1. ordered Sn$_{0.25}$Si$_{0.75}$O$_2$ in #5, -2.4% isotropic strain within the (001) plane: MACE-MPA-0 (machine-learned potential) atomic volume 16.3 Å3/atom
2. bcc Mo: LDA+SOC density of electronic states g(E) within roughly 0.2 eV on either side of the Fermi level 0.633 states/eV per atom, avg. Fermi velocity v$_F$ 7.699 10⁵ m/s
3. In$_6$N$_5$P in #156: SCAN theoretical VBM–CBM gap 0.00 eV
4. RuFe in Cmmm: DFT (PBEsol) density of electronic states g(E) within roughly 0.2 eV on either side of the Fermi level 1.362 states/eV per atom, avg. Fermi velocity v$_F$ 3.530 10⁵ m/s, degree of spin polarisation around E$_F$ 4.36 %, highest spin magnetic moment among all atomic sites 2.642 Bohr magnetons
5. ZrAl$_2$MgO$_6$ in #51, Pmma atomic arrangement with 33% mixed pairs: rigid-ion Morse (force field) relative energy vs. Imm2 ordering 6.828 meV per atom
6. Cd2SSe in P3m1: PET-MAD-S 1.6 (machine-learned potential) heat of formation -0.79 eV/atom
7. SnZrPbBaO$_6$ in #47: DFT (PBEsol) conduction-band effective mass 0.44 m0
8. LaBiAl2O6 in P4/nbm: DFT-LDA (remark: doubtful: it includes the strain energy of another functional's geometry) relative energy vs. I$\bar{4}$2m ordering 4.029 meV per atom
9. MoN in P63/mmc, +2% biaxial strain in the (0001) plane: DFT (PBE) density of electronic states g(E) within roughly 0.2 eV on either side of the Fermi level 0.433 states/eV per atom, strain energy 16.45 meV per atom, mean in-plane stress (negative in compression) 12.70 GPa
10. MoHfP2 in P-3m1, +3.6% uniaxial strain along [11-20]: DFT (PBE) mean lateral strain ε$_{lat}$ -0.895 %
11. TaAlF5 in Immm, +1.5% biaxial strain in the (001) plane: PBE+D3(BJ) cell length a 3.441 Å, lattice parameter b 7.250 Å, lattice parameter c 7.790 Å, volumetric mass density 5.177 g cm⁻³, mean NN distance 1.841 Å, shortest Al–neighbor distance in the first coordination shell 1.720 Å
12. WSTe in #160: optB88-vdW atomic volume 22.3 Å3/atom
13. ordered Ge$_{0.125}$Si$_{0.875}$ in #38, -1% isotropic strain within the (100) plane: DFT-LDA atomic volume 19.5 Å3/atom
14. ordered Ga$_{0.5}$Al$_{1.5}$O$_3$ in #6, +2.4% isotropic strain within the (001) plane: DFT (PBEsol) cell length a 5.421 Å, lattice parameter b 3.129 Å, lattice parameter c 6.037 Å, volumetric mass density 4.191 g cm⁻³, mean NN distance 1.899 Å, shortest O–neighbor distance in the first coordination shell 1.769 Å
15. ZnSnSb2 in I-42d, +1.6% uniaxial strain along [001], other dimensions held: BLYP+D3 strain energy 1.741 meV per atom, uniaxial stress (+ tensile, − compressive) 1.032 GPa
16. Ga$_4$ZnCdO$_8$ in #216, pressurized to 20 GPa: DFT-LDA theoretical VBM–CBM gap 2.48 eV
17. BPTe4 in I222: r2SCAN+D3(BJ) theoretical VBM–CBM gap 0.00 eV
18. MoWS$_2$Se$_2$, freestanding sheet: HSE06 hybrid DFT theoretical VBM–CBM gap 2.06 eV
19. Al2MnCu in P4/mmm: DFT (PBE) cell length a 2.811 Å, lattice parameter c 6.695 Å, volumetric mass density 5.414 g cm⁻³, mean NN distance 2.594 Å
20. AsSb$_3$Se$_2$Te$_4$ in #160: PBE+D3(BJ) atomic volume 28.3 Å3/atom
21. FeMnSc$_2$O$_6$ in #146: PET-OMat-S (machine-learned potential) (remark: not the ground state; without LO-TO splitting) highest-frequency Γ mode without LO–TO splitting 604 cm-1
22. TiRe in Cmmm: DFT (PBE) atomic volume 15.2 Å3/atom; vs observed: TiRe (Pm-3m): volume = 14.95 Å³/atom (diffraction)
23. Ti3CoPd2Ge3 in Amm2, +1% uniaxial strain along [100]: DFT-LDA density of electronic states g(E) within roughly 0.2 eV on either side of the Fermi level 0.799 states/eV per atom
24. SnBi2S6 in R3: PBE+D3(BJ) density of electronic states g(E) within roughly 0.2 eV on either side of the Fermi level 0.472 states/eV per atom